Simulation summary

Task: estimate the PBEsol result for GaAlPBi (P3m1) (at the lattice parameters of GaAlPSb).
Answer: density of states within about 0.2 eV of the Fermi energy 0.164 states/eV per atom and mean Fermi velocity ⟨v_F⟩ 3.409 10⁵ m/s

Q: What does PBEsol give for SnNi2Zr2 (Cmmm)?
A: The lowest q = 0 optical phonon frequency ν_opt (minus sign if imaginary) is 92.17 cm^-1.

Q: What does LDA give for Mg4ZnS5 (R3m) (remark: doubtful: it includes the strain energy of another functional's geometry)?
A: The formation energy per atom is -1.4 eV atom⁻¹.

Measurements on ZnTe (F-43m) find a volume of 28.22 Å³/atom (diffraction).
Q: What does PBEsol give for zincblende zinc telluride?
A: The volume per atom is 28 Å³/atom.

Task: estimate the LDA result for VAgCu2Te4 (P-42m).
Answer: volume per atom 25 Å³/atom

Q: What does PBEsol give for V5Ru (Cmmm) (+1.5% biaxial strain in the (100) plane)?
A: The lowest q = 0 optical phonon frequency ν_opt (minus sign if imaginary) is 208.9 cm^-1.

Q: What does HISS give for Fe6BGe2 (P-62m) (remark: doubtful: the cell isn't fully relaxed)?
A: The density of states within about 0.4 eV of the Fermi energy is 0.247 states/eV per atom, the spin polarization near the Fermi level is 8.87 % and the largest on-site spin moment is 3.078 μ_B.

Q: What does PBEsol give for SnScMg2 (P4/mmm) ((001) in-plane biaxial strain of +2.4%)?
A: The lowest q = 0 optical phonon frequency ν_opt (minus sign if imaginary) is 138.1 cm^-1.

In the lab, InTi2N (P63/mmc) shows a band gap of 0 eV (Cr2AlC type, a metal, no gap).
Task: estimate the AM05 result for InTi2N MAX phase.
Answer: calculated band gap E_g 0.0 eV

Q: What does PBEsol+DMFT give for Zr4Ta3TiGe4 (I-42m)?
A: The maximum dynamically screened moment of a d shell in the paramagnetic state is 0.169 μ_B, the highest instantaneous on-site magnetic moment of the d electrons is 1.605 μ_B and the quasiparticle mass enhancement 1/Z is 1.034.

Task: estimate the HSE06 result for Sc3SnTe2 (Immm).
Answer: volume per atom 25 Å³/atom

Q: What does HSE06 give for SnPbIn2Rb2 (P4mm) (remark: without LO-TO splitting)?
A: The maximum zone-center phonon frequency (no LO-TO splitting) is 138 cm^-1.

Task: estimate the rev-vdW-DF2 result for AlHfNi6 (P-6m2).
Answer: volume per atom 12 Å³/atom

Task: estimate the PET-OMAD-S (machine-learned potential) result for Al3La2C (Imm2) (remark: without LO-TO splitting).
Answer: maximum zone-center phonon frequency (no LO-TO splitting) 625 cm^-1

Q: What does optPBE-vdW give for ZnBeTe2 (P3m1)?
A: The formation energy per atom is -0.4 eV atom⁻¹.

Q: What does r²SCAN+D3(BJ)-ATM give for Rb4OBrI (I4mm) (remark: doubtful)?
A: The hole eff. mass (directional harmonic avg.) is 1.310 mₑ.

Task: estimate the PBEsol result for NbAu3SeTe3 (R3m).
Answer: bulk modulus B_0 33 GPa

Q: What does PBEsol give for Si4CGe3 (P-4m2)?
A: The volume per atom is 18 Å³/atom.

Task: estimate the PBEsol result for Ga2Mg6N (Fm-3m).
Answer: bulk modulus B_0 56 GPa

Q: What does PET-OMAD-S (machine-learned potential) give for InZnAgTi (P4mm)?
A: The lowest q = 0 optical phonon frequency ν_opt (minus sign if imaginary) is 80.61 cm^-1.

Task: estimate the PET-OMat-S (machine-learned potential) result for PdIn2 (I4/mcm).
Answer: c44 18.66 GPa, Voigt-Reuss-Hill Poisson ratio ν_VRH 0.398, longitudinal wave velocity of the polycrystalline aggregate 3.280 km/s, v_t (polycrystal) 1.352 km/s and elastic-constant Debye temperature T_D 164.3 K

Q: What does PBEsol give for CdSc4P4S (R3m)?
A: The lowest q = 0 optical phonon frequency ν_opt (minus sign if imaginary) is 25.46 cm^-1, the mean electronic dielectric constant ε_∞ is 8.053 and the n_∞ (orientational average) is 2.838.

Q: What does PBEsol give for Nb5In3 (Cmmm)?
A: The volume per atom is 19 Å³/atom.

Q: What does PBEsol+DMFT give for D019 Fe3Ga (P63/mmc) (+1.6% uniaxial strain along [0001], other dimensions held)?
A: The maximum dynamically screened moment of a d shell in the paramagnetic state is 1.527 μ_B, the highest instantaneous on-site magnetic moment of the d electrons is 2.215 μ_B and the quasiparticle mass enhancement 1/Z is 3.922.

Q: What does LDA give for Ru3ZrB (Pm-3m) (at the lattice parameters of TaRu3B)?
A: The density of states within about 0.2 eV of the Fermi energy is 0.498 states/eV per atom.

Task: estimate the r2SCAN result for Cu2Zr3Hf (P4mm).
Answer: volume per atom 19 Å³/atom

Q: What does LDA give for WYO4 (Cmmm)?
A: The volume per atom is 13 Å³/atom.

Task: estimate the PBEsol result for TaRhPt (P63/mmc) (on the lattice of TaRhCo).
Answer: calculated band gap E_g 0.0 eV

Q: What does PBEsol give for CeSnO4 (P4/mmm) (1 + 1 superlattice)?
A: The effective mass of electrons is 0.27 mₑ.

Task: estimate the GW (G₀W₀@PBEsol) result for AlNbO4 (P2/c) (+2% biaxial strain in the (100) plane).
Answer: calculated min. direct gap 4.897 eV

Task: estimate the HSE06 result for tetragonal scheelite bismuth vanadate (I4_1/a) ((110) in-plane biaxial strain of +3%).
Answer: calculated min. direct gap 3.574 eV

Task: estimate the r2SCAN result for Ga2AgCuBr8 (C2) (4.5 GPa).
Answer: lattice parameter a 7.598 Å, lattice parameter b 10.46 Å, c lattice constant 7.707 Å, mass per unit volume 5.154 g/cc, average nearest-neighbor distance ⟨d_NN⟩ 2.354 Å and min. Ag–1NN distance 2.572 Å